Simulation summary

Formula	Space group	Case	Theory	Result	experiment
inverse trirutile WCr2O6	-	no spin	DFT-PBEsol	volume 10 Å³ per atom	WCr2O6 (P42/mnm): volume 10.35 Å³/atom (diffraction)
orthorhombic ordered Zr0.5Ti0.5O2	#65	-0.8% biaxial strain in the (100) plane	PET-OMAD-S (machine-learned potential)	energy relative to the unstrained cell 2.391 meV/atom; mean in-plane stress, positive in tension -4.218 GPa	-
SnSe2	-	sheet, on the lattice of SnS2	HSEsol	computed band gap 1.3 eV	-
rhombohedral InAgTe2	#166	-	r2SCAN+D4	density of states within about 0.2 eV of the Fermi level 0.460 states/eV per atom; mean Fermi velocity 5.762 10⁵ m/s; energy relative to the I-42d structure 86.73 meV/atom	-